{"compound": "BiAsO4", "space_group": "P-4m2", "method": "PBE", "mass density [g/cm^3]": 7.254, "mean nearest-neighbour distance [angstrom]": 2.059, "lattice parameter along the a axis [angstrom]": 3.645, "lattice constant c [angstrom]": 5.995, "As-site bond length averaged over the 4 nearest neighbours [angstrom]": 1.996, "experiment": "BiAsO4 (rooseveltite, monazite type, P21/c): density 6.86 g/cm³"}
{"compound": "HfMoSe4", "space_group": "P2/m", "method": "LDA", "remark": "doubtful: it includes the strain energy of another functional's geometry", "formation energy per atom [eV atom⁻¹]": -0.85}
{"compound": "Au3AgSn4", "space_group": "R3", "method": "PET-OMAD-S (machine-learned potential)", "lowest ω_opt(Γ) (< 0 if imaginary) [cm⁻¹]": 23.75}
{"compound": "LiScSe2", "space_group": "Imma", "method": "r2SCAN", "effective mass of electrons [m_e]": 0.44}
{"compound": "BiSbSTe2", "space_group": "R3m", "system": "ε_biax = -1% in the (0001) plane", "method": "PBE+D3(BJ)", "strain perpendicular to the (0001) plane [%]": 1.079}
{"compound": "NaAg2", "space_group": "Fd-3m", "system": "at 2.5 GPa", "method": "PBEsol", "lattice parameter along the a axis [angstrom]": 7.746, "mass density [g/cm^3]": 6.822, "mean nearest-neighbour distance [angstrom]": 2.896, "Ag-site bond length averaged over the 6 nearest neighbours [angstrom]": 2.739, "experiment": "NaAg2 (Fd-3m) at ambient pressure: a = 7.923 Å (diffraction)"}
{"compound": "HfZrO4", "space_group": "P-4m2", "system": "-1.6% biaxial strain in the (110) plane", "method": "PBE", "strain-induced change in total energy [meV atom⁻¹]": 7.643, "half-trace of the in-plane stress tensor (compression negative) [GPa]": -6.682}
{"compound": "Cr3Mo3CN5", "space_group": "P3m1", "method": "PBE", "average DOS within approximately ±0.4 eV of the Fermi level [states/eV per atom]": 0.665, "spin polarization ratio near the Fermi energy [%]": 35.04, "largest on-site spin moment [μB]": 2.620}
{"compound": "ordered Mg0.25Zn0.75Te", "space_group": "Amm2", "system": "ε_biax = +0.75% in the (001) plane", "method": "r2SCAN", "atomic volume [Å3/atom]": 30.0}
{"compound": "Ni3Cd3Te4", "space_group": "Pm", "system": "ε_biax = -0.8% in the (010) plane", "method": "r2SCAN+rVV10", "average DOS within approximately ±0.2 eV of the Fermi level [states/eV per atom]": 0.454}
{"compound": "AgNiSn", "space_group": "I4/mmm", "method": "PET-OMat-S (machine-learned potential)", "atomic volume [Å3/atom]": 17.2}
{"compound": "CoFeNi2", "space_group": "P4mm", "method": "MEAM (force field)", "bulk modulus B [GPa]": 192}
{"compound": "Pb3Se2Te", "space_group": "C2/m", "system": "Immm order", "method": "GFN1-xTB (tight binding)", "energy relative to the ordered C2/m structure [meV atom⁻¹]": 16.95}
{"compound": "Ga6NP5", "space_group": "C222", "method": "GFN1-xTB (tight binding)", "atomic volume [Å3/atom]": 20.8}
{"compound": "TaNb3As2P2", "space_group": "Cm", "system": "uniaxially strained by -0.8% along [010]", "method": "PW91", "calculated E_gap [eV]": 0.00}
{"compound": "ErTaC2", "space_group": "R-3m", "method": "PBE+U", "magnetic moment per atom [μB/atom]": 0.75}
{"compound": "Hf2ZrVN4", "space_group": "Pmm2", "method": "MACE-MPA-0 (machine-learned potential)", "formation energy per atom [eV atom⁻¹]": -1.59}
{"compound": "PbVCSn", "space_group": "P3m1", "method": "PET-OMat-S (machine-learned potential)", "atomic volume [Å3/atom]": 21.4}
{"compound": "β-InSe", "space_group": "P63/mmc", "method": "PBE+D3", "remark": "without LO-TO splitting", "highest optical phonon frequency at Γ [cm⁻¹]": 227, "experiment": "highest zone-centre phonon 227 cm⁻¹ (micro-Raman at room temperature)"}
{"compound": "Al4SnO8", "space_group": "C2/m", "system": "-1.5% biaxial strain in the (001) plane", "method": "rigid-ion Morse (force field)", "atomic volume [Å3/atom]": 10.0}
{"compound": "NbMo2N3", "space_group": "P-6m2", "system": "ε_biax = +1% in the (10-10) plane", "method": "r2SCAN", "atomic volume [Å3/atom]": 10.4}
{"compound": "wakefieldite (YVO4)", "system": "uniaxially strained by +1.5% along [110]", "method": "MACE-MPA-0 (machine-learned potential)", "strain-induced change in total energy [meV atom⁻¹]": 0.654, "uniaxial stress (tension positive) [GPa]": 1.001}
{"compound": "CuPt-ordered InSb0.5As0.5", "space_group": "R3m", "method": "PBE+D3(BJ)", "calculated E_gap [eV]": 0.00, "experiment": "InSb0.5As0.5 (alloy, zinc blende, F-43m): band gap 0.11 eV (film, 5 K, magneto-infrared transmission)"}
{"compound": "HfNbO4", "space_group": "I4_1md", "method": "r2SCAN", "average DOS within approximately ±0.4 eV of the Fermi level [states/eV per atom]": 0.510}
{"compound": "NiGa4", "space_group": "I4/mmm", "method": "r2SCAN", "atomic volume [Å3/atom]": 16.7}
{"compound": "MoH", "space_group": "P4_2/mmc", "method": "TPSS", "average DOS within approximately ±0.2 eV of the Fermi level [states/eV per atom]": 0.555, "mean Fermi velocity ⟨v_F⟩ [10⁵ m/s]": 4.890}
{"compound": "hcp Sr", "method": "PBE", "product of resistivity and electron mean free path in the ab plane [10⁻¹⁶ Ω m²]": 40.23, "out-of-plane (c-axis) ρλ product [10⁻¹⁶ Ω m²]": 18.61}
{"compound": "La5YO9", "space_group": "P3m1", "method": "AM05", "atomic volume [Å3/atom]": 15.7}
{"compound": "CoV2", "space_group": "Fm-3m", "method": "PBE", "remark": "doubtful: it includes the strain energy of another functional's geometry", "formation energy per atom [eV atom⁻¹]": 0.39}
{"compound": "beta-Si3N4", "space_group": "P63/m", "system": "-0.8% biaxial strain in the (0001) plane", "method": "PBE", "calculated lowest direct band-gap energy E_dir [eV]": 4.368, "experiment": "unstrained Si3N4 (cubic spinel, Fd-3m): band gap 4.8 eV (powder, soft X-ray absorption and emission spectroscopy)"}
{"compound": "Ir2Co3", "space_group": "Immm", "system": "ε_biax = -1.5% in the (001) plane", "method": "PBE", "average DOS within approximately ±0.2 eV of the Fermi level [states/eV per atom]": 1.286, "spin polarization ratio near the Fermi energy [%]": -25.66, "largest on-site spin moment [μB]": 1.631, "strain-induced change in total energy [meV atom⁻¹]": 8.529, "half-trace of the in-plane stress tensor (compression negative) [GPa]": -7.202}
{"compound": "Ca3ZnF8", "space_group": "Cmmm", "system": "ε_biax = -2.4% in the (100) plane", "method": "PBE", "strain-induced change in total energy [meV atom⁻¹]": 9.595, "half-trace of the in-plane stress tensor (compression negative) [GPa]": -4.371}